Calculated properties

## Td-tungsten ditelluride, two-dimensional crystal, 2 layers
GGA-PBE results
remark: doubtful: the result may have an error that comes from the set-up or the analysis
work function: 4.30 eV
experiment: WTe2 (Pmn21): work function 4.9 eV ((001) face, laser ARPES)

## Si2CGe in R3m, #160, (11-20) surface plane, 10.1 Å film
RPBE results
work function: 4.26 eV

## ZrTiSi2 in Pmn21, (010) surface, 13.4 Å film
PBE+rVV10L results
work function: 2.73 eV

## indium in I4/mmm, #139, (001) surface plane, 9.1 Å film
GGA-PBE results
work function: 3.89 eV
experiment: In (I4/mmm): work function 4.2 eV

## LiC6 in P6/mmm, (10-10) surface, 7.5 Å film
r2SCAN meta-GGA results
work function: 5.74 eV

## hafnium trisulfide, As at the S position (4-fold site) in a sheet, 8.33% As
GGA-PBEsol results
work function: 5.49 eV

## NbWS4 in Cm, sheet, 2 layers
PBE+rVV10L results
work function: 5.95 eV

## WNbSi4, (100)-cut slab, about 8 Å thick ({001} on the underlying tetragonal axes)
DFT-LDA results
work function: 4.43 eV